Computed values

tetragonal Sr2NiWO6, +1% uniaxial strain along [001]
functional: mBJ
maximum local spin moment: 1.802 Bohr magnetons
experiment: Sr2NiWO6 (I4/m): ordered moment = 1.9 μB (for Ni, give or take 0.2, at 1.5 K, by neutron diffraction, on a powder)

Y2MnZrS6 (R3), spins up-up-down
functional: GAM
maximum local spin moment: 4.466 Bohr magnetons
energy relative to the ferromagnetically initialized state: -0.593 meV per Mn atom

Ba2GaFe3O8 (P3)
functional: HSE
remark: not the ground state
maximum local spin moment: 3.958 Bohr magnetons

ZnCo2CrO6 (R3), on the lattice of ZnMn2CrO6
functional: TM
maximum local spin moment: 1.986 Bohr magnetons

Sr3NiNb2O9 (P-3m1)
functional: HSE03
maximum local spin moment: 1.721 Bohr magnetons

Ag2MnWO6 (R3)
functional: LDA+U
maximum local spin moment: 3.067 Bohr magnetons

In2Ga2ZnCuO8 (Pm), -2% uniaxial strain along [010]
functional: HSE
maximum local spin moment: 0.777 Bohr magnetons

Co2Ni3 (Immm), on the lattice of Rh2Ni3
functional: GGA-PBEsol
remark: doubtful
maximum local spin moment: 1.793 Bohr magnetons

CsNiF3 (Pm-3m)
functional: PBE0
maximum local spin moment: 1.743 Bohr magnetons
experiment: CsNiF3 (P63/mmc): ordered moment = 2.26 μB (for Ni, neutron diffraction)

NpBr4 (I41/amd), +2.25% biaxial strain in the (100) plane
functional: GGA-PBEsol
maximum local spin moment: 3.091 Bohr magnetons
E_strain: 6.484 meV atom⁻¹
average in-plane normal stress (+ tensile, − compressive): 1.474 GPa

DyHO2 (P21/m), on the lattice of SmHO2
functional: HSE
maximum local spin moment: 4.941 Bohr magnetons
experiment: unstrained DyHO2 (monoclinic, P21/m): ordered moment = 9.4 μB (for Dy, 4.2 K)

CoCu3 (P4/nmm)
functional: HSE
remark: doubtful
maximum local spin moment: 2.006 Bohr magnetons